First-principles data

At the DFT (PBEsol) level, tetragonal PbGe (No. 119) shows an atomic volume of 25 Å³/atom.

At the DFT (PBE) level, trigonal MgCd2SeTe2 (No. 156) shows an atomic volume of 33 Å³/atom.

According to CHGNet 0.3.0 (machine-learned potential), orthorhombic NiPtSi2 (No. 31) (under uniaxial strain of +1.5% in the [010] direction) has an atomic volume of 14 Å³/atom.

According to SevenNet-0 (machine-learned potential), Pr2O3 (P-3m1) (-1.5% uniaxial strain along [1-100]) has an atomic volume of 16 Å³/atom. Measurements on unstrained Pr2O3 (P321) find a volume of 15.40 Å³/atom (diffraction).

At the MACE-MPA-0 (machine-learned potential) level, orthorhombic BaSi6N8 (No. 44) ((100)-plane biaxial strain: -1%) shows an atomic volume of 12 Å³/atom.

According to GFN1-xTB (tight binding), B8 aluminum arsenide (remark: doubtful: it relaxed to a cell whose proportions differ from the given one's by over 8%) has an atomic volume of 17 Å³/atom. Experiment gives AlAs (F-43m) a volume of 22.67 Å³/atom (diffraction).

At the DFT (PBEsol) level, ZrTa4C5 (R-3m) (+0.8% uniaxial strain along [0001]) shows an atomic volume of 11 Å³/atom.

At the revTPSS level, rhombohedral NiRu (No. 166) shows an atomic volume of 12 Å³/atom.